First-principles data

Experiment gives LuC2 (I4/mmm) a = 3.563, c = 5.964 Å (diffraction). We ran r2SCAN+rVV10 on CaC2-type LuC2 in I4/mmm and found that its lattice constant a is 3.541 Å and its lattice constant c is 6.011 Å.
When Al14Ca12O33 in I-4 is calculated with PBE0, the lattice constant a is 12.007 Å and the lattice constant c is 11.907 Å.
In the lab, Cd (P63/mmc) shows a bulk modulus of 46.7 GPa (298 K, isothermal). We ran r2SCAN+D3 on hcp Cd in P6_3/mmc and found that its bulk modulus is 55 GPa.
Measurements on NiFe2O4 (Fd-3m) find a bulk modulus of 198.2 GPa. We ran DFT (LDA) on inverse spinel NiFe2O4 in Imma and found that its bulk modulus is 233 GPa.